Computed values

formula & symmetry & case & experiment & method & remark & result \\
\hline
ilmenite-type CuVO$_3$ & #148 & - & - & SCAN & - & computed minimum vertical band gap 0.916 eV \\
tetragonal Mg$_2$HgZn$_2$Se$_5$ & #119 & P = 1 GPa & - & HISS+SOC & - & computed minimum vertical band gap 2.210 eV \\
rhombohedral Rb$_2$AuF & #166 & - & - & GAM & - & computed minimum vertical band gap 2.555 eV \\
trigonal InAl$_2$As$_2$Sb & #156 & - & - & GW (G0W0@HSE06) & - & computed minimum vertical band gap 1.431 eV \\
orthorhombic LaGeN$_2$F & #63 & -2.4% [100] uniaxial strain, lateral dimensions fixed & - & DD-RSH-CAM & - & computed minimum vertical band gap 3.351 eV \\
orthorhombic LiTaO$_3$ & #65 & - & LiTaO3 (R3c): smallest direct gap = 4.9 eV (298 K) & MGGAC & - & computed minimum vertical band gap 3.581 eV \\
trigonal La$_4$Sc$_2$O$_9$ & #164 & - & - & HSE06 hybrid DFT & - & computed minimum vertical band gap 4.570 eV \\
BaHfN₂ & I4̄2d & on the lattice of BaTiN2 & unstrained BaHfN2 (P4/nmm): smallest direct gap = 2.18 eV (298 K, diffuse reflectance) & HSE06 hybrid DFT & - & computed minimum vertical band gap 3.449 eV \\
monoclinic PbSn$_2$ZnS$_4$ & #8 & (100)-plane biaxial strain: -1.5% & - & r2SCAN meta-GGA & - & computed minimum vertical band gap 1.448 eV \\
RbMgInCl6 & P312 & - & - & HSE06 hybrid DFT & - & computed minimum vertical band gap 5.331 eV \\
In4Se3S & R3m & +1% uniaxial strain along [11-20] & - & r2SCAN+D3(BJ) & - & computed minimum vertical band gap 0.847 eV \\
hexagonal ScAgO$_2$ & #194 & P = 12 GPa & - & WC & - & computed minimum vertical band gap 2.693 eV \\
monoclinic CsKBe$_2$Br$_6$ & #8 & (100)-plane biaxial strain: +0.75% & - & mBEEF & - & computed minimum vertical band gap 5.345 eV \\
trigonal AgIn$_2$GaF$_6$ & #164 & - & - & HSE06 hybrid DFT & - & computed minimum vertical band gap 3.931 eV \\
orthorhombic Li$_2$CdGeSe$_2$Te$_2$ & #42 & (010)-plane biaxial strain: +2% & - & HSE06 hybrid DFT & - & computed minimum vertical band gap 1.381 eV; elastic strain energy 4.099 meV atom⁻¹; mean in-plane stress σ$_∥$ (positive = tensile) 1.160 GPa \\
tetragonal B$_3$As$_2$Sb & #119 & (001)-plane biaxial strain: +1% & - & evGW0@r2SCAN & - & computed minimum vertical band gap 1.527 eV \\
monoclinic LuInNb$_2$O$_8$ & #8 & - & - & r2SCAN+D3(BJ)-ATM & - & computed minimum vertical band gap 4.289 eV \\
SnGeO4 & Pmmm & - & - & DD-r2SCANH & - & computed minimum vertical band gap 3.917 eV \\
cubic IrPTe & #198 & - & - & DFT-LDA & - & computed minimum vertical band gap 1.501 eV \\
tetragonal CdMg$_4$S$_4$Se & #119 & - & - & HSE06 hybrid DFT & - & computed minimum vertical band gap 3.597 eV \\
orthorhombic Mg$_2$ZnO$_3$ & #71 & - & - & r2SCAN meta-GGA & - & computed minimum vertical band gap 4.384 eV \\
cubic BaSrMgMoO$_6$ & #216 & P = 20 GPa & - & DFT-LDA & - & computed minimum vertical band gap 2.284 eV \\
cubic HfAuIn & #216 & - & - & HSE06 hybrid DFT & - & computed minimum vertical band gap 1.193 eV \\
pyrochlore Lu$_2$Ti$_2$O$_7$ & - & - & - & HSE06 hybrid DFT & - & computed minimum vertical band gap 4.364 eV \\
Pb2SnCl6 & R-3m & on the lattice of Pb2SnBr6 & - & r2SCAN meta-GGA & doubtful: a control may not isolate what it is meant to, or may not be quite as described & computed minimum vertical band gap 3.234 eV \\
trigonal Mg$_2$STe & #156 & uniaxial strain ε = -2% along [0001] & - & DFT (PBEsol) & - & computed minimum vertical band gap 1.547 eV \\
trigonal Be$_3$Zn$_3$S$_4$Te$_2$ & #156 & - & - & r2SCANh & - & computed minimum vertical band gap 2.437 eV \\
hexagonal Cd$_2$PbS$_3$ & #186 & - & - & r2SCAN meta-GGA & - & computed minimum vertical band gap 1.990 eV \\
trigonal Al$_2$PAs & #156 & uniaxial strain ε = -1.5% along [0001] & - & HSE06 hybrid DFT & - & computed minimum vertical band gap 2.643 eV \\
rhombohedral B$_2$AsSb & #160 & uniaxial strain ε = -1.5% along [1-100] & - & GW (G0W0@HSE06) & - & computed minimum vertical band gap 2.384 eV \\
monoclinic Ge$_2$STe & #8 & (001)-plane biaxial strain: -0.5% & - & mTASK & - & computed minimum vertical band gap 0.802 eV \\
Ba2LaTaO6 & C2/m & - & - & vdW-DF2 & - & computed minimum vertical band gap 3.508 eV \\